orthorhombic ZnGeN2, (001) biaxial strain, ε = +1.5% by PBEsol => strain energy Es 5.433 meV atom⁻¹
NiRu3Y2 (R-3m, no. 166), (11-20) biaxial strain, ε = +1% by PBEsol => calculated Eg 0.00 eV
Be2MgP2 (P-3m1, no. 164) by PBE (remark: without LO-TO splitting) => highest-frequency Γ mode without LO–TO splitting 516 cm⁻¹
HgZn3S4 (P3m1, no. 156) by PBE => calculated Eg 0.91 eV
α-Si3N4, (11-20) biaxial strain, ε = +3% by PBEsol => hole effective mass (harmonic mean over directions) 1.519 m_e, strain energy Es 26.12 meV atom⁻¹, half-trace of the in-plane stress tensor (compression negative) 12.99 GPa
AgH4SbO4 (P2/m, no. 10) by MACE-MPA-0+D3(BJ) (machine-learned potential) => lowest ω_opt(Γ) (< 0 if imaginary) -162.7 cm⁻¹
tetragonal WSi2 (I4/mmm) by PBEsol => V/N 13.3 Å³ per atom; vs measured: volume = 13.48 Å³/atom (diffraction)
SbAsTa2O8 (P1, no. 1) by PET-OMat-S (machine-learned potential) => V/N 13.7 Å³ per atom
AlAg (P-6m2, no. 187), biaxially strained by +1.6% in the (0001) plane, cell otherwise fixed by EAM (force field) (remark: doubtful: it relaxed to a cell whose proportions differ from the given one's by over 8%) => strain energy Es 6.426 meV atom⁻¹, half-trace of the in-plane stress tensor (compression negative) 3.549 GPa
B4 MgO by PBEsol => V/N 11.9 Å³ per atom; vs measured: MgO (Fm-3m): volume = 9.34 Å³/atom (diffraction)
Ru2Co2GeSi3 (Pm, no. 6) by SevenNet-l3i5 (machine-learned potential) => lowest ω_opt(Γ) (< 0 if imaginary) 110.9 cm⁻¹
Y2ZrSiO7 (Cm) by MACE-MPA-0 (machine-learned potential) => GH 37.58 GPa, VRH-averaged elastic modulus E 100.3 GPa, Poisson's ratio (Hill) 0.335, vL (polycrystal) 6.080 km s⁻¹, polycrystalline shear wave velocity 3.029 km s⁻¹, Debye temperature from elastic wave velocities 409.6 K